Computed values

## ScInN2 (C2/m), (010) surface, 8.2 Å film
PBEsol results
electron work function: 4.04 eV

## Ta4SeS (P4mm), sheet, 1 layer
PBE results
remark: doubtful
electron work function: 3.62 eV

## (100)-oriented HfSiTe surface (P4/nmm), slab thickness = 7.3 Å
RPBE results
electron work function: 4.12 eV

## (110)-oriented Pt surface, slab thickness = 15.2 Å
PBEsol results
electron work function: 5.43 eV
experiment: work function 5.4 eV ((110) face)

## (010)-oriented HfTiSi$_{2}$ surface (P2$_{1}$/m), slab thickness = 7.4 Å
PBEsol results
electron work function: 3.83 eV

## (001)-oriented MgPb surface (Pmma), slab thickness = 5.3 Å
LDA results
electron work function: 3.96 eV

## PbSnSe$_{2}$Te (R3m), two-dimensional structure, 1-layer-thick film
optB86b-vdW results
remark: doubtful
electron work function: 5.99 eV

## (10-10)-oriented Ag$_{3}$In surface (P-3m1), slab thickness = 10.4 Å
rev-vdW-DF2 results
electron work function: 4.37 eV